Within PBEsol, the Ti-Nb-Fe-Pt compound TiNbFe3Pt3 [Pmm2] (1/1 superlattice) is found to have a mean atomic volume of 13.6 A^3/atom.
the Mn-Co-Fe-Al compound MnCoFe2Al8 [P4/mmm] (2/2 superlattice) was studied in PBEsol, where its mean atomic volume equals 12.6 A^3/atom.
rutile (TiO2) was studied in HSE06, where its mean atomic volume equals 10.3 A^3/atom. Measurements on it find a volume of 10.39 Å³/atom (300 K, diffraction).
CaBiSbO4 [Cm] (1/1 superlattice) was studied in MACE-MPA-0 (machine-learned potential), where its mean atomic volume equals 17.7 A^3/atom.
Within HSE06, Ge4N4SO [Cm] is found to have a mean atomic volume of 14.6 A^3/atom.
Within PET-OMat-S (machine-learned potential), tantalum molybdenum vanadium carbide (TaMoV2C2) [Pm] is found to have a mean atomic volume of 12.1 A^3/atom.
Within LDA, ordered CrCoSi0.5Ge0.5 [P-6m2] (1/1 superlattice) (remark: doubtful) is found to have a mean atomic volume of 11.0 A^3/atom.
Within MACE-MPA-0 (machine-learned potential), ZnAsP [R3m] is found to have a mean atomic volume of 19.1 A^3/atom.
Within r²SCAN, Lu2TaNbO8 [P-1] (2 + 2 superlattice) is found to have a mean atomic volume of 11.8 A^3/atom.
Within r²SCAN, yttrium gallium antimonide (YGa2Sb) [P4/mmm] is found to have a mean atomic volume of 21.9 A^3/atom.
Within WC, KNaNb2O6 [P4mm] (1 + 1 superlattice) is found to have a mean atomic volume of 12.6 A^3/atom.
SrSiO3 [Pm-3m] was studied in PBEsol, where its mean atomic volume equals 9.8 A^3/atom. In experiments on SrSiO3 (C2/c), the volume is 14.92 Å³/atom (293 K, diffraction).